Calculated properties

- ordered AgTe₀.₂₅Se₀.₂₅S₁.₅ (No. 8): GGA-PBEsol crystallographic density D_x 5.39 g/cm3
- NbP₄ (No. 15): r²SCAN formation enthalpy -0.42 eV atom⁻¹
- Cs₂AuCl₆ (No. 65): r²SCAN majority-minus-minority spin polarisation of the current 0.0 %, min. plasma freq. over all directions 0.25 eV, largest principal component of the r2SCAN plasma frequency tensor 3.60 eV, resistivity–MFP product 112.3 10⁻¹⁶ Ω m², product of bulk resistivity and mean free path along the most favourable axis 37.8 10⁻¹⁶ Ω m², √⟨v_F²⟩ 10.00 10⁵ m/s
- KSn₂I₅ (No. 140): r2SCAN+rVV10 V/N 37.7 Å³/atom
- tetragonal TlS (No. 140): HSE theoretical direct band gap 1.48 eV; vs measured: TlS (TlS II, α-NaFeO2 type, R-3m): optical gap = 1.0 eV (298 K, high-pressure phase retained at ambient pressure, uncertainty 0.1 eV, optical absorption)
- AgGaAl₆ (No. 187): r²SCAN crystallographic density D_x 4.34 g/cm3, formation energy with respect to competing phases 29 meV atom⁻¹, atomization energy per atom 3.39 eV atom⁻¹, total DOS at the Fermi energy 0.33 per eV per atom
- PbClF (No. 157): r2SCAN+rVV10 V/N 20.2 Å³/atom; vs measured: PbClF (P4/nmm): volume = 20.32 Å³/atom (diffraction)
- YC (No. 62): a learned potential, quasi-harmonic to first order, on a structure that the potential relaxed and DFT didn't thermal expansion coefficient along the c axis at 300 K from a machine-learned potential 12.1 ppm/K
- BaGaSnH (No. 156): r²SCAN theoretical Kane energy at the minimum direct band gap 12.96 eV, theoretical offset of the absorption edge above E_g 0.07 eV
- AgAuBr₂ (No. 49): vdW-DF-cx magnetic moment 0.00 μB/atom
- beta-WP₂: r²SCAN crystallographic density D_x 9.20 g/cm3, atomization energy per atom 5.32 eV atom⁻¹, total DOS at the Fermi energy 0.18 per eV per atom; vs measured: density = 9.17 g/cm³ (MoP2 type)
- Pb2InSbO6 (R3): a calculation of effective masses (r2SCAN on HSE06's structure, without spin-orbit coupling) r2SCAN-calculated average m_h* 2.28 m0, electron DOS mass 0.55 m0, electron effective mass in the lightest direction 0.44 m0, electron effective mass in the heaviest direction 0.61 m0, energy separation to the next conduction band at the CBM 4.26 eV, hole density-of-states effective mass 6.93 m0
- Li₂TbAl (No. 225): GGA-PBEsol formation enthalpy -0.17 eV atom⁻¹
- Sr3WN4 (P-421c): r²SCAN magnetic moment 0.00 μB/atom
- Na₃Cu₄Se₄ (No. 10): r2SCAN+rVV10, from the optical spectrum conduction-electron plasma energy 2.28 eV
- La₂SiI (No. 194): r²SCAN crystallographic density D_x 5.34 g/cm3, formation energy with respect to competing phases -42 meV atom⁻¹, atomization energy per atom 4.64 eV atom⁻¹, total DOS at the Fermi energy 0.54 per eV per atom
- Li3MgSi2 (R3m): r²SCAN magnetic moment 0.00 μB/atom
- SrHgTi₂O₆ (No. 146): r2SCAN with independent particles and HSE06's gap, where absorption reaches 1 per μm (remark: 0.47 eV above the gap) photon energy at α = 1 × 10⁴ cm⁻¹ 3.50 eV
- ScRu₂Sb (No. 225): r²SCAN crystallographic density D_x 9.59 g/cm3, formation energy with respect to competing phases -97 meV atom⁻¹, atomization energy per atom 5.45 eV atom⁻¹, total DOS at the Fermi energy 0.04 per eV per atom
- Mn₃PtH (No. 115): r²SCAN maximum local moment m_max 3.42 μ_B, saturation magnetization 0.00 T, magnitude of the spin polarization at the Fermi level 0.0 %, energy gain of the FM state over the most stable alternative spin configuration -250 meV per magnetic atom
- Hg₇Te₆I₂ (No. 44): r²SCAN formation enthalpy -0.24 eV atom⁻¹
- RbCaBr₃ (No. 62): HSE theoretical direct band gap 5.87 eV
- Dy(OH)₂Cl (No. 11), (0 0 1) facet: r2SCAN+rVV10 specific surface energy 0.43 J m⁻²
- Ga2GeAs2 (Cm), temperature: 300, grain: 50: Boltzmann equation in PET-MAD, on a structure that the potential relaxed and DFT didn't κ_C/(κ_P + κ_C) at 300 K (phonon BTE, ML potential) 1 %, proportion of heat-carrying phonon scattering due to 4-phonon interactions at 300 K (Peierls-Boltzmann equation, machine-learning force field) 10 %, Λ_50 at 300 K (phonon BTE, MLIP) 180.0 nm, κ_l,avg (grain size 50 nm, 300 K, MLIP-BTE) 8.86 W m⁻¹ K⁻¹
- post-perovskite NaCoF₃: r2SCAN+U maximum local moment m_max 2.63 μ_B, saturation magnetization 0.00 T, energy gain of the FM state over the most stable alternative spin configuration -9 meV per magnetic atom; vs measured: NaCoF3 (Pnma): ordered moment = 3.4 μB (for Co, 4.2 K)
- NaMg₂PdPt₂ (No. 123): phonons alone in r2SCAN, at 300 K electron λ_mfp (300 K, r2SCAN) 30.6 nm
- ThB12 (Fm-3m): r²SCAN magnetic moment 0.00 μB/atom
- MoNiP₈ (No. 163): r²SCAN (remark: only rough, in a semimetal) median-to-maximum ratio of the plasma frequencies along the three principal axes 0.70
- LiMgPO4 (I-4): r²SCAN theoretical E_g 6.03 eV
- Hg₂SnSe₄ (No. 82): r²SCAN electronic contribution to the dielectric constant from r2SCAN 9.53
- Hf(CN2)2 (Pbcn): DD-r2SCANH with spin-orbit coupling offset of the lowest direct gap above the band gap computed with DD-r²SCANH 0.00 eV
- Li₂Pt₂H₃ (No. 65): r²SCAN crystallographic density D_x 10.56 g/cm3, formation energy with respect to competing phases 31 meV atom⁻¹, atomization energy per atom 3.53 eV atom⁻¹, total DOS at the Fermi energy 0.16 per eV per atom